Relaxed structures from a DFT study of Be on Hf's site in HfZrO4 (Cmmm)

They can include metastable forms and reference structures, such as a clean host or a free molecule. Learned potentials proposed many of the starting structures, and made any amorphous part.

A periodic cell (BeHf11O48Zr12), relaxed in HSE06 with forces of up to 0.23 eV/Å left:
72
Lattice="6.855 -6.8707 0 -6.855 -6.8707 0 0 0 -9.7154" pbc="T T T"
O -1.316 -10.35 -9.656
O -2.106 -6.843 -9.708
O 2.011 -6.842 -9.698
O -1.331 -3.397 -9.702
O 1.333 -3.439 -9.694
O 1.318 -10.32 -9.645
O -0.02 -13.711 -8.504
Zr -0.007 -10.015 -8.091
O -3.421 -8.968 -8.088
O 3.387 -8.981 -8.074
O -0.029 -8.103 -8.082
Zr -3.5 -6.863 -8.143
Zr 3.454 -6.863 -8.145
O -0.029 -5.487 -8.091
O -3.423 -4.761 -8.112
O 3.391 -4.748 -8.095
Zr -0.004 -3.46 -8.095
O 0.068 -1.314 -7.964
O -1.317 -10.4 -6.525
O 1.299 -10.396 -6.519
O -4.798 -6.783 -6.481
O -2.113 -6.84 -6.505
O 4.773 -6.807 -6.467
Hf -3.433 -3.452 -6.481
Hf 3.414 -3.45 -6.48
O -1.339 -3.418 -6.471
O 1.32 -3.428 -6.461
Hf -0.018 -6.764 -6.429
O 2.05 -6.836 -6.447
Hf 6.83 -6.863 -6.322
O -3.401 -8.969 -4.882
O 3.4 -8.971 -4.883
O -0.032 -8.204 -4.894
Zr -3.426 -6.857 -4.881
Zr 3.391 -6.859 -4.862
O -0.001 -12.398 -4.783
Zr -0.011 -10.305 -4.839
O -0.035 -5.508 -4.815
O -3.417 -4.748 -4.841
O 3.423 -4.748 -4.844
Zr -0.012 -3.421 -4.833
O -0.002 -1.309 -4.833
O -4.757 -6.875 -3.257
O -2.085 -6.876 -3.279
O 2.056 -6.875 -3.28
Hf -3.427 -10.282 -3.235
O -1.318 -10.343 -3.208
O 1.318 -10.298 -3.231
Hf 3.423 -10.274 -3.235
Hf 0.003 -6.91 -3.215
O 4.765 -6.875 -3.221
O 1.332 -3.375 -3.234
O -1.332 -3.326 -3.21
Hf -0.016 -13.722 -3.101
O -0.025 -5.496 -1.658
Zr 0.016 -10.401 -1.58
O -3.385 -8.974 -1.613
O 3.366 -8.978 -1.613
O -0.023 -8.204 -1.583
Zr -3.407 -6.856 -1.65
Zr 3.424 -6.857 -1.584
O -3.41 -4.74 -1.63
O 3.399 -4.735 -1.63
Zr 0.016 -3.307 -1.597
O 0.133 -12.46 -1.494
O 0.134 -1.253 -1.494
Be -6.315 -6.877 -0.426
O -4.729 -6.872 -0.094
Hf -0.024 -6.763 -0.065
Hf 3.434 -10.29 0.001
O 4.567 -6.872 -0.025
Hf 3.427 -3.437 0

A periodic cell (BeHf11O48Zr12, charge -2), relaxed in HSE06 with forces of up to 0.13 eV/Å left:
72
Lattice="6.855 -6.8707 0 -6.855 -6.8707 0 0 0 -9.7154" pbc="T T T"
O 0.141 -1.339 -8.258
Zr -0.002 -10.353 -8.096
O -3.424 -8.989 -8.104
O 3.416 -8.994 -8.105
O -0.024 -8.173 -8.096
Zr -3.465 -6.882 -8.098
Zr 3.472 -6.874 -8.143
O -0.009 -5.525 -8.091
O -3.465 -4.775 -8.09
O 3.425 -4.759 -8.076
Zr -0.004 -3.429 -8.097
O 0.015 -12.273 -7.83
Hf -0.004 -0.022 -6.568
Hf -3.421 -10.297 -6.475
Hf 3.403 -10.292 -6.477
O -1.358 -10.232 -6.451
O -4.753 -6.904 -6.469
O -2.109 -6.872 -6.486
Hf 0.009 -6.886 -6.473
O 4.761 -6.931 -6.488
O -1.34 -3.39 -6.5
O 1.329 -3.434 -6.474
O 1.347 -10.218 -6.444
O 2.083 -6.867 -6.45
O 0.002 -12.437 -4.858
Zr -0.013 -10.366 -4.857
O -3.461 -8.973 -4.858
O 3.454 -8.981 -4.858
O -0.024 -8.189 -4.858
Zr -3.421 -6.873 -4.858
Zr 3.422 -6.876 -4.857
O -0.041 -5.523 -4.858
O -3.432 -4.762 -4.858
O 3.456 -4.766 -4.858
Zr -0.007 -3.397 -4.858
O 0.006 -1.351 -4.858
O -1.358 -10.233 -3.264
O 1.347 -10.217 -3.271
O 2.083 -6.866 -3.265
Hf -3.421 -10.297 -3.24
Hf 3.403 -10.292 -3.237
O -4.753 -6.904 -3.246
O -2.109 -6.872 -3.229
Hf 0.009 -6.886 -3.242
O 4.761 -6.932 -3.227
O -1.34 -3.39 -3.215
O 1.329 -3.433 -3.241
Hf -0.004 -0.023 -3.147
O 0.016 -12.273 -1.886
Zr -0.001 -10.353 -1.619
O -3.424 -8.989 -1.611
O 3.416 -8.994 -1.61
O -0.024 -8.173 -1.619
Zr -3.465 -6.882 -1.617
Zr 3.473 -6.874 -1.572
O -0.009 -5.525 -1.624
O -3.465 -4.775 -1.625
O 3.425 -4.759 -1.639
Zr -0.004 -3.429 -1.618
O 0.141 -1.339 -1.457
O -1.341 -10.307 0
O 1.336 -10.294 0
Hf 3.415 -10.313 0
O -4.793 -7.01 0
Hf -0.016 -6.874 0
O 2.046 -6.863 0
O 4.637 -6.861 0
O -2.13 -6.837 0
O -1.346 -3.47 0
O 1.348 -3.457 0
Hf 3.444 -3.462 0
Be 0.645 -0.851 0

A periodic cell (BeHf11O48Zr12, charge -1, net moment 1 μB), relaxed in HSE06 with forces of up to 0.15 eV/Å left:
72
Lattice="6.855 -6.8707 0 -6.855 -6.8707 0 0 0 -9.7154" pbc="T T T"
O -1.338 -10.339 -9.695
O 1.321 -10.259 -9.71
O -2.122 -6.831 -9.711
O 4.646 -6.838 -9.701
O 1.336 -3.441 -9.712
Be 0.659 -0.861 -9.709
O 0.127 -1.303 -8.243
Zr -0.025 -10.145 -8.118
O -3.413 -8.99 -8.105
O 3.398 -8.996 -8.095
O -0.018 -8.126 -8.1
Zr -3.464 -6.884 -8.099
Zr 3.458 -6.878 -8.141
O -0.007 -5.5 -8.09
O -3.449 -4.78 -8.103
O 3.407 -4.761 -8.075
Zr -0.014 -3.418 -8.099
O 0.175 -12.249 -7.795
O 1.316 -10.33 -6.509
Hf 3.413 -10.316 -6.485
O -1.357 -10.24 -6.48
O -4.764 -6.906 -6.464
O -2.105 -6.864 -6.484
O 4.785 -6.915 -6.499
Hf 0.008 -6.835 -6.454
O -1.344 -3.385 -6.491
O 1.318 -3.419 -6.47
Hf 3.421 -3.432 -6.478
Hf -0.003 -0.155 -6.458
O 2.081 -6.853 -6.447
O -0.004 -12.466 -4.867
Zr -0.034 -10.398 -4.866
O -3.459 -8.975 -4.862
O 3.422 -8.985 -4.882
O -0.007 -8.204 -4.889
Zr -3.417 -6.876 -4.851
Zr 3.419 -6.874 -4.852
O -3.433 -4.764 -4.855
O 3.454 -4.766 -4.858
O -0.04 -5.532 -4.839
Zr -0.006 -3.443 -4.843
O 0.01 -1.371 -4.831
O -1.354 -10.243 -3.275
O 1.33 -10.223 -3.283
O 2.087 -6.876 -3.265
Hf -3.426 -10.294 -3.24
Hf 3.392 -10.286 -3.242
O -4.755 -6.908 -3.24
O -2.102 -6.885 -3.232
Hf 0.014 -6.937 -3.241
O 4.768 -6.94 -3.229
O -1.348 -3.383 -3.222
O 1.324 -3.429 -3.239
Hf 0.001 -0.022 -3.101
O 0.015 -12.275 -1.859
O -0.006 -5.519 -1.651
Zr 0.002 -10.352 -1.625
O -3.41 -8.993 -1.607
O 3.415 -8.991 -1.612
O -0.034 -8.17 -1.599
Zr -3.456 -6.882 -1.616
Zr 3.486 -6.872 -1.568
O -3.475 -4.771 -1.629
O 3.42 -4.759 -1.642
Zr -0.02 -3.418 -1.623
O 0.136 -1.338 -1.446
Hf 3.407 -10.313 -0.003
O -4.786 -7.019 -0.001
O 2.044 -6.859 -0.003
Hf -0.013 -6.8 -0.031
O -1.35 -3.464 0.001
Hf 3.427 -3.471 0

A periodic cell (BeHf11O48Zr12, charge +2), relaxed in DD-RSH-CAM with forces of up to 0.19 eV/Å left:
72
Lattice="6.855 -6.8707 0 -6.855 -6.8707 0 0 0 -9.7154" pbc="T T T"
Hf 3.387 -10.316 -9.709
O -2.188 -6.856 -9.707
O 2.065 -6.854 -9.696
O 1.288 -3.433 -9.696
Hf 3.388 -3.443 -9.711
O 4.769 -6.874 -9.643
Hf -0.011 -6.792 -9.635
Be 6.245 -6.911 -9.076
O -0.177 -12.48 -8.16
Zr -0.058 -10.401 -8.118
O -3.472 -8.972 -8.101
O 3.377 -8.995 -8.087
O -0.041 -8.201 -8.121
Zr 3.386 -6.874 -8.06
O -0.047 -5.534 -8.054
O -3.51 -4.794 -8.109
O 3.399 -4.759 -8.083
Zr -0.065 -3.333 -8.085
O -0.209 -1.274 -8.099
Zr -3.414 -6.888 -8.032
Hf -0.032 -13.699 -6.558
O 1.27 -10.367 -6.486
O -1.358 -10.32 -6.468
Hf 3.377 -10.311 -6.472
O -4.802 -6.87 -6.493
O -2.144 -6.887 -6.502
Hf 0 -6.927 -6.494
O -1.376 -3.447 -6.46
O 1.278 -3.396 -6.475
Hf 3.385 -3.439 -6.469
O 2.067 -6.886 -6.433
O 4.719 -6.862 -6.436
Zr -0.035 -10.318 -4.855
Zr -3.478 -6.871 -4.866
O -0.022 -5.553 -4.874
Zr -0.04 -3.495 -4.864
O -0.022 -1.355 -4.913
O -0.018 -12.44 -4.837
O -3.447 -8.977 -4.843
O 3.372 -8.986 -4.843
O -0.014 -8.208 -4.827
Zr 3.417 -6.875 -4.829
O -3.45 -4.767 -4.843
O 3.389 -4.77 -4.849
Hf 0.003 -0.137 -3.443
O -2.092 -6.862 -3.293
Hf 0.046 -6.824 -3.281
O -1.332 -10.382 -3.188
O 1.276 -10.344 -3.179
Hf 3.396 -10.305 -3.222
O 2.101 -6.863 -3.197
O 4.814 -6.866 -3.172
O -4.79 -6.839 -3.242
Hf 3.398 -3.451 -3.228
O 1.29 -3.409 -3.22
O -1.339 -3.34 -3.199
Zr -3.325 -6.882 -1.708
Zr -0.039 -10.017 -1.6
O -3.39 -8.988 -1.633
O 3.375 -8.979 -1.602
O -0.059 -8.098 -1.608
O -0.04 -5.517 -1.616
O -3.44 -4.782 -1.617
O 3.385 -4.776 -1.604
Zr -0.009 -3.524 -1.579
Zr 3.467 -6.877 -1.546
O 0.199 -1.131 -1.538
O -6.282 -6.964 -0.665
O -4.966 -7.07 -0.259
O 1.269 -10.356 -0.038
O -1.357 -10.325 -0.037
O -1.365 -3.44 -0.009

A periodic cell (BeHf11O48Zr12, charge +1, net moment 1 μB), relaxed in DD-RSH-CAM with forces of up to 0.20 eV/Å left:
72
Lattice="6.855 -6.8707 0 -6.855 -6.8707 0 0 0 -9.7154" pbc="T T T"
O -1.319 -10.23 -9.713
O -2.087 -6.834 -9.704
Hf -0.027 -6.799 -9.684
Hf -3.423 -3.448 -9.714
O 0.142 -1.327 -8.304
Zr 0.02 -10.345 -8.084
O -3.418 -8.997 -8.096
O 3.442 -8.943 -8.126
O 0.06 -8.146 -8.112
Zr -3.482 -6.881 -8.103
O 0.052 -5.541 -8.069
O -3.465 -4.765 -8.093
O 3.465 -4.804 -8.108
Zr 0.004 -3.425 -8.102
Zr 3.196 -6.87 -7.95
O -0.003 -12.268 -7.832
O 4.722 -6.933 -6.551
Hf -0.004 -0.03 -6.643
Hf -3.399 -10.295 -6.473
Hf 3.419 -10.296 -6.473
O -4.773 -6.901 -6.48
O -2.137 -6.889 -6.476
Hf -0.091 -6.947 -6.455
O -1.323 -3.395 -6.505
O 1.338 -3.438 -6.478
O -1.327 -10.226 -6.438
O 1.354 -10.234 -6.433
O 2.057 -6.874 -6.402
O -3.455 -8.974 -4.855
Zr -3.476 -6.872 -4.86
Zr 3.539 -6.882 -4.862
O -0.047 -5.553 -4.871
O -3.421 -4.76 -4.859
O 3.478 -4.781 -4.863
Zr 0.012 -3.468 -4.876
O -0.016 -1.375 -4.867
O -0.012 -12.487 -4.816
Zr 0.003 -10.406 -4.848
O 3.438 -8.982 -4.845
O -0.013 -8.204 -4.821
O 4.762 -6.959 -3.255
O 2.105 -6.861 -3.279
Hf -0.056 -6.84 -3.275
O 1.332 -3.44 -3.26
Hf 0.014 -0.181 -3.285
O 1.325 -10.356 -3.182
Hf -3.422 -10.302 -3.247
O -1.323 -10.287 -3.22
O -2.117 -6.873 -3.244
O -4.786 -6.85 -3.212
Hf -3.424 -3.444 -3.233
O -1.325 -3.411 -3.224
Zr 3.323 -6.862 -1.753
O -0.464 -12.445 -1.598
Zr -0.01 -10.125 -1.595
O -3.392 -8.99 -1.631
O 3.464 -8.95 -1.597
O 0.022 -8.14 -1.61
Zr -3.429 -6.885 -1.609
O 0.046 -5.539 -1.625
O -3.435 -4.772 -1.612
O 3.391 -4.773 -1.637
Zr 0.005 -3.434 -1.625
O 0.181 -1.348 -1.488
O 5.448 -6.013 -0.832
Hf -3.407 -10.314 -0.003
O 1.332 -10.309 -0.031
O -4.75 -7.058 -0.019
O 2.208 -6.857 -0.024
O -1.325 -3.479 -0.003
O 1.354 -3.419 -0.001
Be 0.743 -0.961 -0.031

A periodic cell (BeHf11O48Zr12), relaxed in DD-RSH-CAM with forces of up to 0.14 eV/Å left:
72
Lattice="6.855 -6.8707 0 -6.855 -6.8707 0 0 0 -9.7154" pbc="T T T"
O -1.312 -10.334 -9.663
O 1.318 -10.304 -9.651
Hf 3.437 -10.286 -9.714
O -2.114 -6.84 -9.709
O 1.998 -6.84 -9.699
O -1.324 -3.404 -9.703
O 1.331 -3.444 -9.696
O -0.009 -0.023 -8.511
Zr -0.006 -10.003 -8.093
O -3.424 -8.967 -8.09
O 3.391 -8.98 -8.075
O -0.03 -8.093 -8.081
Zr -3.497 -6.862 -8.143
Zr 3.436 -6.86 -8.148
O -0.03 -5.493 -8.086
O -3.432 -4.757 -8.108
O 3.399 -4.743 -8.09
Zr -0.001 -3.476 -8.094
O 0.077 -1.341 -7.958
O -1.313 -10.368 -6.52
O 1.297 -10.364 -6.513
O -4.795 -6.795 -6.483
O -2.121 -6.838 -6.503
O 4.762 -6.818 -6.475
Hf -3.432 -3.442 -6.48
O -1.335 -3.419 -6.469
O 1.318 -3.431 -6.457
Hf 3.415 -3.44 -6.478
Hf -0.021 -6.769 -6.425
O 2.053 -6.834 -6.439
Hf 6.827 -6.885 -6.331
O -3.407 -8.969 -4.874
O 3.407 -8.97 -4.875
O -0.034 -8.201 -4.892
Zr -3.43 -6.855 -4.88
Zr 3.395 -6.857 -4.858
O -0.004 -12.401 -4.798
Zr -0.011 -10.307 -4.835
O -0.038 -5.51 -4.82
O -3.422 -4.743 -4.846
O 3.43 -4.745 -4.848
Zr -0.012 -3.426 -4.831
O -0.005 -1.312 -4.827
O -4.754 -6.863 -3.258
O -2.092 -6.871 -3.283
O 2.06 -6.87 -3.283
Hf -3.427 -10.285 -3.232
O -1.313 -10.348 -3.204
O 1.316 -10.301 -3.229
Hf 3.426 -10.277 -3.232
Hf 0 -6.91 -3.222
O 4.757 -6.865 -3.211
O 1.328 -3.389 -3.234
O -1.325 -3.339 -3.208
Hf -0.017 -13.712 -3.104
Zr -3.408 -6.855 -1.652
O -0.024 -5.503 -1.661
Zr 0.021 -10.398 -1.577
O -3.393 -8.974 -1.616
O 3.375 -8.978 -1.615
O -0.023 -8.192 -1.59
Zr 3.413 -6.856 -1.576
O -3.415 -4.736 -1.626
O 3.403 -4.732 -1.627
Zr 0.02 -3.306 -1.595
O 0.147 -12.462 -1.493
O 0.149 -1.254 -1.511
Be -6.299 -6.892 -0.433
O -4.719 -6.873 -0.097
Hf -0.031 -6.762 -0.066
O 4.548 -6.867 -0.017
Hf 3.427 -3.436 0.001

A periodic cell (BeHf11O48Zr12, charge -2), relaxed in DD-RSH-CAM with forces of up to 0.23 eV/Å left:
72
Lattice="6.855 -6.8707 0 -6.855 -6.8707 0 0 0 -9.7154" pbc="T T T"
O 0.156 -1.343 -8.258
Zr 0 -10.348 -8.094
O -3.42 -8.993 -8.101
O 3.414 -8.999 -8.103
O -0.025 -8.166 -8.093
Zr -3.46 -6.886 -8.097
Zr 3.455 -6.875 -8.141
O -0.01 -5.526 -8.09
O -3.464 -4.774 -8.091
O 3.424 -4.756 -8.078
Zr 0 -3.43 -8.097
O 0.017 -12.26 -7.811
Hf -0.004 -0.017 -6.568
Hf -3.42 -10.299 -6.474
Hf 3.405 -10.293 -6.478
O -4.748 -6.902 -6.472
O -2.115 -6.873 -6.482
Hf 0.006 -6.882 -6.471
O 4.753 -6.928 -6.495
O -1.334 -3.39 -6.501
O 1.326 -3.433 -6.472
O -1.354 -10.234 -6.449
O 1.346 -10.219 -6.442
O 2.083 -6.868 -6.442
O 0.001 -12.435 -4.858
Zr -0.012 -10.363 -4.857
O -3.459 -8.977 -4.858
O 3.454 -8.985 -4.858
O -0.025 -8.183 -4.858
Zr -3.426 -6.875 -4.857
Zr 3.426 -6.878 -4.857
O -0.04 -5.522 -4.858
O -3.433 -4.761 -4.858
O 3.455 -4.765 -4.858
Zr -0.006 -3.393 -4.857
O 0.004 -1.349 -4.858
O -1.354 -10.235 -3.266
O 1.346 -10.219 -3.273
O 2.083 -6.868 -3.273
Hf -3.42 -10.299 -3.241
Hf 3.405 -10.293 -3.237
O -4.748 -6.902 -3.243
O -2.115 -6.873 -3.233
Hf 0.006 -6.882 -3.244
O 4.753 -6.928 -3.22
O -1.334 -3.39 -3.214
O 1.326 -3.433 -3.243
Hf -0.004 -0.018 -3.147
O 0.017 -12.26 -1.905
Zr 0 -10.348 -1.621
O -3.42 -8.993 -1.614
O 3.414 -8.999 -1.612
O -0.025 -8.166 -1.622
Zr -3.46 -6.886 -1.619
Zr 3.455 -6.875 -1.574
O -0.01 -5.526 -1.625
O -3.464 -4.775 -1.624
O 3.424 -4.756 -1.637
Zr 0 -3.431 -1.618
O 0.156 -1.343 -1.457
O -1.336 -10.305 0
O 1.333 -10.294 0
Hf 3.416 -10.313 0
O -4.773 -7.028 0
Hf -0.02 -6.872 0
O 2.036 -6.864 0
O 4.596 -6.866 0
O -2.134 -6.84 0
O -1.338 -3.469 0
O 1.346 -3.459 0
Hf 3.447 -3.461 0
Be 0.66 -0.861 0

A periodic cell (BeHf11O48Zr12, charge -1, net moment 1 μB), relaxed in DD-RSH-CAM with forces of up to 0.25 eV/Å left:
72
Lattice="6.855 -6.8707 0 -6.855 -6.8707 0 0 0 -9.7154" pbc="T T T"
O -1.33 -10.324 -9.691
O 1.319 -10.253 -9.71
O -2.127 -6.833 -9.711
O 4.606 -6.844 -9.702
Hf 3.433 -3.469 -9.714
O 1.335 -3.447 -9.711
Be 0.673 -0.875 -9.707
O 0.142 -1.315 -8.241
Zr -0.016 -10.128 -8.116
O -3.41 -8.993 -8.101
O 3.397 -8.999 -8.096
O -0.02 -8.118 -8.098
Zr -3.462 -6.886 -8.098
Zr 3.444 -6.878 -8.14
O -0.009 -5.504 -8.089
O -3.452 -4.779 -8.102
O 3.408 -4.759 -8.075
Zr -0.01 -3.424 -8.097
O 0.164 -12.251 -7.807
O 1.314 -10.31 -6.506
Hf 3.409 -10.314 -6.484
O -1.347 -10.241 -6.483
O -4.764 -6.903 -6.467
O -2.112 -6.864 -6.48
O 4.779 -6.919 -6.504
O -1.339 -3.385 -6.492
O 1.316 -3.421 -6.467
Hf 3.426 -3.434 -6.477
Hf -0.006 -0.163 -6.457
O 2.08 -6.855 -6.44
Hf 0.004 -6.831 -6.45
O -0.003 -12.47 -4.874
Zr -0.026 -10.397 -4.87
O -3.457 -8.977 -4.863
O 3.428 -8.987 -4.877
O -0.013 -8.195 -4.886
Zr -3.424 -6.876 -4.851
Zr 3.422 -6.876 -4.851
O -3.435 -4.762 -4.855
O 3.454 -4.766 -4.859
O -0.04 -5.53 -4.84
Zr -0.007 -3.444 -4.842
O 0.007 -1.369 -4.832
O -1.347 -10.245 -3.28
O 1.33 -10.224 -3.283
O 2.086 -6.877 -3.272
Hf -3.422 -10.296 -3.241
Hf 3.395 -10.289 -3.24
O -4.752 -6.907 -3.237
O -2.11 -6.885 -3.236
Hf 0.01 -6.93 -3.242
O 4.76 -6.934 -3.221
O -1.34 -3.386 -3.22
O 1.322 -3.431 -3.243
Hf 0 -0.015 -3.098
O 0.017 -12.262 -1.875
Zr 0.001 -10.348 -1.627
O -3.408 -8.998 -1.611
O 3.413 -8.996 -1.612
O -0.034 -8.162 -1.603
Zr -3.454 -6.887 -1.616
Zr 3.469 -6.873 -1.569
O -0.009 -5.519 -1.65
O -3.472 -4.772 -1.626
O 3.421 -4.756 -1.639
Zr -0.013 -3.418 -1.623
O 0.151 -1.342 -1.446
Hf 3.41 -10.314 -0.003
O -4.769 -7.039 0
O 2.033 -6.858 -0.001
Hf -0.019 -6.798 -0.033
O -1.34 -3.466 0.001

A periodic cell (BeHf11O48Zr12), relaxed in HSE06 with forces of up to 0.26 eV/Å left:
72
Lattice="6.855 -6.8707 0 -6.855 -6.8707 0 0 0 -9.7154" pbc="T T T"
O 4.581 -6.873 -9.692
Hf -0.027 -6.76 -9.653
O -4.729 -6.872 -9.621
Be -6.314 -6.878 -9.289
O 0.138 -12.458 -8.223
O 0.138 -1.256 -8.222
Zr 0.017 -10.398 -8.135
O -3.385 -8.973 -8.103
O 3.365 -8.976 -8.101
O -0.023 -8.199 -8.131
Zr -3.405 -6.855 -8.065
Zr 3.422 -6.856 -8.141
O -0.025 -5.499 -8.053
O -3.409 -4.739 -8.087
O 3.397 -4.737 -8.083
Zr 0.017 -3.307 -8.121
Hf 6.838 -6.853 -6.618
Hf -3.428 -10.282 -6.482
O -1.32 -10.343 -6.509
O 1.32 -10.296 -6.485
Hf 3.424 -10.275 -6.482
O -4.758 -6.873 -6.459
Hf 0.002 -6.912 -6.495
O 4.762 -6.874 -6.499
O 1.331 -3.378 -6.481
O -1.331 -3.327 -6.506
O -2.086 -6.875 -6.433
O 2.058 -6.874 -6.437
O -0.002 -12.398 -4.938
Zr -0.012 -10.305 -4.881
Zr 3.392 -6.859 -4.855
O -0.037 -5.508 -4.899
O -3.416 -4.748 -4.875
O 3.425 -4.749 -4.871
Zr -0.013 -3.421 -4.882
O -0.004 -1.308 -4.881
O -3.399 -8.969 -4.835
O 3.398 -8.97 -4.834
O -0.032 -8.203 -4.817
Zr -3.428 -6.857 -4.835
Hf 6.828 -6.86 -3.39
Hf -0.019 -6.764 -3.284
O 2.054 -6.836 -3.267
O 1.322 -3.426 -3.258
O -1.316 -10.399 -3.193
O 1.299 -10.392 -3.2
O -4.797 -6.784 -3.234
O -2.115 -6.84 -3.209
O 4.766 -6.808 -3.242
Hf -3.432 -3.452 -3.235
O -1.34 -3.416 -3.247
Hf 3.415 -3.449 -3.236
O 0.07 -1.325 -1.75
Zr -0.006 -10.016 -1.62
O -3.418 -8.969 -1.627
O 3.386 -8.98 -1.644
O -0.03 -8.099 -1.633
Zr -3.5 -6.864 -1.571
Zr 3.45 -6.863 -1.559
O -0.03 -5.485 -1.626
O -3.424 -4.761 -1.604
O 3.394 -4.75 -1.623
Zr -0.002 -3.457 -1.621
O 6.837 -6.852 -1.212
O -1.318 -10.348 -0.053
O 1.321 -10.32 -0.065
Hf 3.435 -10.286 -0.001
O -2.108 -6.842 -0.008
O 2.004 -6.842 -0.017
O -1.331 -3.399 -0.013
O 1.335 -3.441 -0.02
Hf 3.426 -3.441 0

A periodic cell (BeHf11O48Zr12, charge +1, atomic moments summing to 0.9 μB), relaxed in r2SCAN with forces of up to 0.19 eV/Å left:
72
Lattice="6.855 -6.8707 0 -6.855 -6.8707 0 0 0 -9.7154" pbc="T T T"
O 1.329 -10.228 -9.71
Hf 0.014 -6.801 -9.684
O 2.072 -6.831 -9.695
Hf 3.418 -3.451 -9.712
O -0.11 -1.32 -8.307
Zr -0.023 -10.357 -8.089
O 3.426 -8.994 -8.101
O -3.453 -8.94 -8.138
O -0.067 -8.157 -8.116
Zr 3.495 -6.87 -8.101
O -0.061 -5.553 -8.059
O -3.478 -4.79 -8.109
O 3.462 -4.755 -8.082
Zr -0.006 -3.432 -8.103
Zr -3.197 -6.862 -7.952
O 0.002 -12.296 -7.857
O -4.739 -6.943 -6.551
Hf 0.013 -0.047 -6.65
Hf -3.424 -10.283 -6.473
Hf 3.396 -10.285 -6.474
Hf 0.089 -6.967 -6.454
O 2.12 -6.89 -6.483
O 4.792 -6.909 -6.472
O -1.361 -3.436 -6.484
O 1.335 -3.386 -6.504
O -1.372 -10.232 -6.437
O 1.34 -10.22 -6.445
O -2.041 -6.874 -6.391
Zr -0.009 -10.415 -4.856
O 3.447 -8.973 -4.853
Zr -3.543 -6.872 -4.854
Zr 3.469 -6.863 -4.858
O 0.041 -5.565 -4.878
O -3.478 -4.768 -4.867
O 3.406 -4.748 -4.867
Zr -0.02 -3.475 -4.877
O 0.012 -1.375 -4.872
O 0.031 -12.495 -4.824
O -3.429 -8.979 -4.842
O 0.005 -8.214 -4.812
O -4.788 -6.968 -3.253
O -2.095 -6.853 -3.281
Hf 0.04 -6.844 -3.272
O -1.352 -3.439 -3.26
Hf -0.016 -0.184 -3.29
O -1.346 -10.377 -3.186
O 1.338 -10.311 -3.22
Hf 3.419 -10.294 -3.248
O 2.094 -6.87 -3.245
O 4.799 -6.825 -3.209
O 1.336 -3.409 -3.231
Hf 3.419 -3.441 -3.239
Zr -3.34 -6.865 -1.736
O 0.49 -12.456 -1.572
Zr 0.004 -10.144 -1.6
O -3.467 -8.958 -1.592
O 3.389 -8.986 -1.633
O -0.024 -8.142 -1.611
Zr 3.423 -6.875 -1.608
O -0.048 -5.542 -1.625
O -3.379 -4.76 -1.638
O 3.413 -4.762 -1.617
Zr -0.007 -3.434 -1.626
O -0.153 -1.329 -1.498
O -5.379 -6.041 -0.781
O -1.351 -10.329 -0.033
Hf 3.401 -10.308 -0.006
O 4.782 -7.012 -0.024
O -2.174 -6.856 -0.023
O 1.337 -3.502 -0.002
O -1.374 -3.407 -0.002
Be -0.708 -0.925 -0.035
